MgGe2HfO5 (#156)
functional: MACE-MPA-0 (machine-learned potential)
remark: doubtful: it includes the strain energy of another functional's geometry
formation energy: -2.11 eV per atom

Al2Ru3Cu (#164)
functional: LDA
density of states within about 0.2 eV of the Fermi level: 1.125 states/eV per atom

Ir3Pd3GeSi2 (#174)
functional: PBEsol
formation energy: -0.49 eV per atom

AlGa2N3 (#156), shear strain of +6.75% between the [1-100] and [0001] directions
functional: GW (G₀W₀@PBE)
computed smallest direct gap: 3.157 eV
expt.: AlGa2N3 (alloy, P63mc): band gap 4.09 eV (film, photoluminescence peak)

GaScZn3O6 (#160)
functional: SevenNet-l3i5+D3(BJ) (machine-learned potential)
lowest optical phonon at the zone centre (negative if imaginary): 56.35 cm⁻¹

TaGe2 (#139)
functional: PBE+SOC
density of states within about 0.2 eV of the Fermi level: 0.271 states/eV per atom
mean Fermi velocity: 7.802 10⁵ m/s

NbTaNa2As4 (#12)
functional: PBE
volume: 21.0 Å³ per atom

HfAl2MgO6 (#155)
functional: r2SCAN
formation energy: -3.24 eV per atom

ordered Hf0.4Ti0.6C (#166), -1% biaxial strain parallel to (0001)
functional: PBE
strain normal to the (0001) plane: 0.560 %

ordered Sc0.5In0.5N (#166), +1% biaxial strain parallel to (0001)
functional: PBE
lowest optical phonon at the zone centre (negative if imaginary): 121.0 cm⁻¹
mean electronic relative permittivity: 9.387

Ga6InN7 (R-3m), at 6 GPa
functional: PBEsol
volume: 9.6 Å³ per atom

cubic perovskite LaScO3 (Pm-3m)
functional: HSE06
computed smallest direct gap: 4.205 eV
expt.: LaScO3 (Pnma): band gap 6.0 eV (onset of optical conductivity)

ordered InP0.5As0.5 (#115)
functional: PBE+D3
energy relative to the Pca21 structure: -92.04 meV/atom

Sr3RbAsSe2 (#123), -1% biaxial strain parallel to (001)
functional: r2SCAN
volume: 36.5 Å³ per atom

ordered Cd0.75Zn0.25Te (#8), +1.5% biaxial strain parallel to (001)
functional: GLLB-SC
hole mass (harmonic mean over directions): 0.260 m_e

W5TaN6 (#6), +1.6% equibiaxial strain in (001), other strain components zero
functional: optB88-vdW
density of states within about 0.4 eV of the Fermi level: 0.473 states/eV per atom

Ru2BaSrO6 (#123), -1% biaxial strain parallel to (001)
functional: PBEsol
strain normal to the (001) plane: 0.722 %

InMn2NaTe4 (#121)
functional: HSE06
computed smallest direct gap: 2.600 eV
largest spin moment on one atom: 4.448 μB

stannite Cu2HgSnSe4 (I-42m)
functional: PBE
lattice constant a: 5.940 Å
lattice constant c: 11.62 Å
density: 6.174 g/cm³
mean distance to the nearest neighbour: 2.502 Å
shortest distance from Hg to its first shell of neighbours: 2.721 Å
longest distance from Hg to its first shell of neighbours: 2.721 Å
expt.: a = 5.829, c = 11.418 Å (tetragonal, XRD), density 6.45 g/cm³ (tetragonal)

ordered ZnSe0.5Te0.5 (#156)
functional: revTPSS
hole mass (harmonic mean over directions): 0.254 m_e

MoTiSe2S2 (#187), -1% biaxial strain parallel to (0001)
functional: PBE+D3(BJ)
strain normal to the (0001) plane: 0.531 %

B2 PdLi
functional: r2SCAN
volume: 13.1 Å³ per atom
expt.: volume 13.19 Å³/atom (diffraction)

NbHfN2 (#187)
functional: PBE
computed band gap: 0.00 eV

LiSbS2 (#15)
functional: optB88-vdW
computed band gap: 0.00 eV

NbBiLi2O6 (#225)
functional: r2SCAN
electron effective mass: 0.27 electron masses

ZrI4 (#13)
functional: HSE06@PBE
computed smallest direct gap: 2.961 eV

CuInC2O6 (R-3), +0.75% biaxial strain in the (0001) plane
functional: PBE
volume: 11.0 Å³ per atom

SnCs2F6 (#164)
functional: PBEsol
volume: 19.0 Å³ per atom

SnGe3Si12 (R3m)
functional: PBEsol
volume: 21.3 Å³ per atom

AlGa2InP4 (#8)
functional: PBEsol
computed band gap: 1.18 eV

AlTi (#187)
functional: MEAM (force field)
lowest optical phonon at the zone centre (negative if imaginary): 232.1 cm⁻¹

Mg3S2Se (#187)
functional: PBEsol
electron effective mass: 0.48 electron masses